Calculated properties

In experiments on BiBr3 (C2/m), the volume is 36.37 Å³/atom (diffraction). We ran BLYP on BiBr3 (No. 176) (remark: doubtful: it relaxed to a cell whose proportions differ from the given one's by over 8%) and found that its volume per atom is 50.9 Å3/atom.

We ran r2SCAN on Ba10InAl10Bi (Pmm2) (+1.6% biaxial strain in the (001) plane) and found that its volume per atom is 33.7 Å3/atom.

We ran LDA on Hf3Ti5Si8 (No. 25) (under 10 GPa) and found that its volume per atom is 14.0 Å3/atom.

Measurements on unstrained H2NiSO5 (C2/c) find a volume of 9.53 Å³/atom (diffraction). We ran SevenNet-0 (machine-learned potential) on H2NiSO5 (C2/c) (-1% uniaxial strain along [001]) and found that its volume per atom is 9.8 Å3/atom.

When SnGe2C3 (Imm2) is calculated with PET-MAD-S 1.6 (machine-learned potential), the volume per atom is 13.2 Å3/atom.

When Sr2CaCl6 (No. 139) is calculated with PBE, the volume per atom is 29.9 Å3/atom.

When Sn6S3Se2Te (No. 123) is calculated with SevenNet-l3i5 (machine-learned potential), the volume per atom is 27.1 Å3/atom.

In the lab, BaZrO3 (Pm-3m) shows a volume of 14.73 Å³/atom (diffraction). We ran PBE on cubic BaZrO3 (No. 221) and found that its volume per atom is 15.1 Å3/atom.

When unstrained BiFeO3 (R3c) is measured, the volume is 12.47 Å³/atom (295 K, diffraction). When BiFeO3 (No. 161) ((0001)-plane biaxial strain: -0.5%) is calculated with PBEsol (remark: not the ground state), the volume per atom is 11.4 Å3/atom.

When Fe4Co (No. 69) ((001)-plane biaxial strain: +2%) is calculated with EAM (force field), the volume per atom is 11.9 Å3/atom.

As measured, HgTe (F-43m) has a volume of 34.01 Å³/atom (diffraction). When HgTe (No. 154) is calculated with PBE, the volume per atom is 33.0 Å3/atom.

We ran PBE on TiNbN2 (No. 123) (uniaxial [100] strain of +2%) and found that its volume per atom is 10.3 Å3/atom.

We ran SevenNet-l3i5 (machine-learned potential) on RhCoPt2 (C2/m) (+2% uniaxial strain along [001]) and found that its volume per atom is 14.5 Å3/atom.

When MnCoPtNi (No. 47) ((001)-plane biaxial strain: +4.5%) is calculated with LDA (remark: doubtful), the volume per atom is 12.0 Å3/atom.

Measurements on NiV2O6 (P-1) find a volume of 10.88 Å³/atom (diffraction). When triclinic NiV2O6 is calculated with PBEsol, the volume per atom is 10.5 Å3/atom.

When LiAg7 (No. 225) is calculated with PBE, the volume per atom is 17.5 Å3/atom.